When Pb2TiSnO6 (No. 107) (biaxially strained by -0.8% in the (001) plane) is calculated with r2SCAN, the V/N is 13.0 Å3/atom. When B1 PbTe is calculated with PET-MAD-S 1.6 (machine-learned potential), the V/N is 35.1 Å3/atom. Experiment gives PbTe (Fm-3m) a volume of 33.61 Å³/atom (298 K, diffraction). We ran PBE on cubic BaTiO3 and found that its electron effective mass m* is 0.60 m0. Experimentally, BaTiO3 (P4mm) has an electron mass of 6.5 m_e. We ran PET-MAD-S 1.6 (machine-learned potential) on Ba2InTaO6 (No. 123) and found that its bulk elastic modulus is 145 GPa. When ZrTiN2 (No. 166) (-1.2% [11-20] uniaxial strain) is calculated with PBE, the V/N is 10.8 Å3/atom. We ran PBEsol on Zr2Cu (No. 140) and found that its average DOS within approximately ±0.2 eV of the Fermi level is 1.272 states/eV per atom. We ran PW91 on ZB GaAs (remark: doubtful: the gap is so narrow that the bands may be crossed or inverted) and found that its calculated energy gap is 0.14 eV. In experiments on it, the band gap is 1.42 eV (300 K). We ran HSE06 on MnSe (No. 166) (pressure: 6 GPa) and found that its calculated energy gap is 2.23 eV. When MnSe (NaCl type, Fm-3m) at ambient pressure is measured, the band gap is 2.5 eV. We ran PBE on Nb3VC2 (No. 156) (+1.5% [1-100]/[11-20] shear strain) (remark: doubtful: the k-mesh, or the interpolation on it, may be too coarse) and found that its lowest Γ-point phonon frequency excluding acoustic modes (imaginary reported as negative) is 49.58 1/cm. We ran PBE on NbVSi2 (Pmmm) and found that its V/N is 14.5 Å3/atom. We ran PBE on Cs4BiNbBr12 (R-3m) and found that its V/N is 41.7 Å3/atom. When TiRuTe (No. 216) is calculated with GW (G₀W₀@PBE), the calculated lowest direct band-gap energy E_dir is 1.176 eV. We ran PBEsol on KBiHf2O6 (Amm2) and found that its V/N is 13.9 Å3/atom. We ran PBEsol on WSnS4 (No. 65) (pressure: 3 GPa) and found that its V/N is 20.2 Å3/atom. We ran PBEsol on AlGaPAs (No. 25) and found that its lowest Γ-point phonon frequency excluding acoustic modes (imaginary reported as negative) is 93.02 1/cm. When Zr5Al2C3 (R-3m) (-1.5% biaxial strain in the (0001) plane) is calculated with SevenNet-l3i5 (machine-learned potential), the strain energy E_s is 6.310 meV/atom and the average in-plane stress (tensile positive) is -4.160 GPa. We ran PET-OMat-S (machine-learned potential) on Ta2Be (No. 140) and found that its V/N is 14.9 Å3/atom. We ran MACE-MPA-0 (machine-learned potential) on Ba3GeSe4 (No. 221) and found that its E_f is -1.46 eV/atom. We ran PET-OMat-S (machine-learned potential) on Ge5C3 (P3m1) and found that its lowest Γ-point phonon frequency excluding acoustic modes (imaginary reported as negative) is 42.71 1/cm. When Sc4CdAs4S (No. 160) is calculated with PET-OMat-S+D3(BJ) (machine-learned potential) (remark: without LO-TO splitting), the highest Γ-point phonon frequency is 369 1/cm. We ran SevenNet-0 (machine-learned potential) on SrGdCu10 (No. 191) and found that its lowest Γ-point phonon frequency excluding acoustic modes (imaginary reported as negative) is 54.30 1/cm. When AgIn (No. 123) is calculated with r2SCAN, the average DOS within approximately ±0.2 eV of the Fermi level is 0.316 states/eV per atom and the average electron speed at the Fermi level is 12.44 10⁵ m/s. When MoSeO6 (Pmn21) is calculated with PBE (remark: doubtful: it includes the strain energy of another functional's geometry), the E_f is -0.96 eV/atom. We ran RPBE on wurtzite GaP (No. 186) (biaxially strained by -1% in the (0001) plane) (remark: doubtful) and found that its electron effective mass m* is 0.19 m0. Measurements on unstrained GaP (F-43m) find an electron mass of 0.34 m_e (minimum on [100] axis, liquid-helium temperature). When AuBe5-type ZrNi5 (F-43m) (+2.4% biaxial strain in the (111) plane, other dimensions held) is calculated with PBE (remark: doubtful), the magnetization M is 0.12 μB/atom. When Rb4NCl (C2/m) is calculated with PET-OMat-S (machine-learned potential) (remark: doubtful: it relaxed to a cell whose proportions differ from the given one's by over 8%), the E_f is -0.35 eV/atom. When ScRuGe2 (Fm-3m) is calculated with PBE (remark: without LO-TO splitting), the highest Γ-point phonon frequency is 228 1/cm. We ran HSE06@PBE on In2GaAlO6 (No. 146) (biaxially strained by -1.2% in the (0001) plane) and found that its calculated lowest direct band-gap energy E_dir is 4.021 eV. When Cd2SeTe (No. 160) is calculated with PBEsol, the V/N is 31.2 Å3/atom. We ran PBEsol on a sheet of GeTe (+1% biaxial strain in its plane) and found that its lowest Γ-point phonon frequency excluding acoustic modes (imaginary reported as negative) is 55.58 1/cm. We ran PBE on HfTiV2O8 (No. 3) (biaxially strained by +1.6% in the (001) plane) and found that its average DOS within approximately ±0.4 eV of the Fermi level is 0.370 states/eV per atom, its spin polarisation near the Fermi level is 98.07 %, its largest atomic spin magnetic moment is 1.065 μB and its average in-plane stress (tensile positive) is 3.838 GPa. When Cs2Pb2Cl3Br3 (No. 8) is calculated with r2SCAN, the calculated energy gap is 2.06 eV. Experiment gives CsPbBr1.5Cl1.5 (alloy, Pnma) a band gap of 2.72 eV.